formula  symmetry  system  experimental value  theory  result
monoclinic Ca2Cu4Te3Se  Cm  at 3 gigapascals  -  GGA-PBEsol  lowest optical phonon at the zone centre (negative if imaginary) 39.04 cm⁻¹
orthorhombic Mg3SSe2  Immm  -  -  PET-OMat-S (machine-learned potential)  volume 19.9 Å³/atom
hexagonal Mg3ZnO4  P-6m2  +1% uniaxial strain parallel to [11-20]  -  vdW-DF-cx  energy relative to the unstrained cell 0.190 meV/atom; uniaxial stress, positive in tension 0.551 GPa
ScAlN2  R3m  at 12 GPa  -  TPSS  volume 11.8 Å³/atom
Mo6PtCu  Pm-3  -  -  PET-OMAD-S (machine-learned potential)  formation energy -0.01 eV/atom
SrCuSn  P63/mmc  -  -  HSE  volume 27.7 Å³/atom
trigonal NaCu3SSe  P3m1  -  -  HSE  formation energy -0.51 eV/atom
orthorhombic Cd5Se3Te2  Imm2  -0.8% biaxial strain parallel to (010)  CdSe0.6Te0.4 (hexagonal, P63mc): band gap = 1.55 eV (film, optical absorption)  GGA-PBEsol  calculated smallest direct gap 0.375 eV